{"formula": "TiGa2", "sg": "P6/mmm, no. 191", "xc": "MACE-MPA-0 (machine-learned potential)", "average volume per atom [Å³/atom]": 15}
{"formula": "L10 PtZn", "sg": "P4/mmm", "case": "at 5 GPa", "experiment": "PtZn (P4/mmm) at ambient pressure: volume = 14.40 Å³/atom (diffraction)", "xc": "r2SCAN", "average volume per atom [Å³/atom]": 14}
{"formula": "Mg4TlAg3", "sg": "Im-3m, no. 229", "xc": "PET-OMAD-S (machine-learned potential)", "average volume per atom [Å³/atom]": 19}
{"formula": "Ga4As3P", "sg": "P-43m, no. 215", "xc": "PBEsol", "average volume per atom [Å³/atom]": 22}
{"formula": "rock-salt SrTe", "sg": "Fm-3m, no. 225", "xc": "SCAN", "average volume per atom [Å³/atom]": 38}
{"formula": "antifluorite Li2Se", "experiment": "volume = 18.05 Å³/atom (diffraction)", "xc": "PBEsol", "average volume per atom [Å³/atom]": 18}
{"formula": "Cu2Al3", "sg": "P-3m1, no. 164", "xc": "PET-OMat-S (machine-learned potential)", "average volume per atom [Å³/atom]": 15}
{"formula": "zinc-blende BAs", "case": "-3% biaxial strain in the (001) plane", "experiment": "unstrained BAs (F-43m): volume = 13.63 Å³/atom (diffraction)", "xc": "PBEsol", "average volume per atom [Å³/atom]": 13}
{"formula": "MoGeSi", "sg": "I4mm, no. 107", "xc": "r2SCAN", "average volume per atom [Å³/atom]": 14}
{"formula": "hexagonal PtPb", "experiment": "volume = 21.49 Å³/atom (diffraction)", "xc": "r2SCAN", "average volume per atom [Å³/atom]": 22}
{"formula": "beta-NaN3", "xc": "PET-OMAD-S (machine-learned potential)", "average volume per atom [Å³/atom]": 15}
{"formula": "Mg2Ag2BiSb", "sg": "P-4m2", "xc": "LDA", "average volume per atom [Å³/atom]": 23}
{"formula": "hexagonal TiB2", "case": "-4.5% biaxial strain in the (0001) plane", "experiment": "unstrained TiB2 (P6/mmm): volume = 8.59 Å³/atom (diffraction)", "xc": "PET-MAD-S 1.6 (machine-learned potential)", "average volume per atom [Å³/atom]": 8}
{"formula": "GaInBP3", "sg": "P3m1, no. 156", "xc": "PBEsol", "average volume per atom [Å³/atom]": 19}
{"formula": "rock-salt NiH", "xc": "r2SCAN", "average volume per atom [Å³/atom]": 6}
{"formula": "calcite-type GaBO3", "sg": "R-3c", "experiment": "volume = 8.53 Å³/atom (100 K, diffraction)", "xc": "PBEsol", "average volume per atom [Å³/atom]": 9}
{"formula": "LiBeAs", "sg": "P4/nmm, no. 129", "experiment": "volume = 14.57 Å³/atom (diffraction)", "xc": "PBEsol", "average volume per atom [Å³/atom]": 14}
{"formula": "cubic TiH2", "experiment": "volume = 7.42 Å³/atom (diffraction)", "xc": "PBE", "average volume per atom [Å³/atom]": 7}
{"formula": "TiMo3", "sg": "P4/mmm, no. 123", "xc": "PBE", "average volume per atom [Å³/atom]": 16}
{"formula": "ZrTaC2", "sg": "P4/mmm, no. 123", "xc": "PBE", "average volume per atom [Å³/atom]": 12}
{"formula": "CdTe", "experiment": "volume = 34.01 Å³/atom (diffraction)", "xc": "Stillinger-Weber (force field)", "average volume per atom [Å³/atom]": 34}
{"formula": "CaGe2", "sg": "I4/mmm, no. 139", "xc": "PBEsol", "average volume per atom [Å³/atom]": 23}
{"formula": "K2Te", "sg": "Fm-3m, no. 225", "experiment": "volume = 46.50 Å³/atom (diffraction)", "xc": "PET-OMAD-S (machine-learned potential)", "average volume per atom [Å³/atom]": 44}
{"formula": "HfSnC2", "sg": "P-4m2", "xc": "r2SCAN", "average volume per atom [Å³/atom]": 16}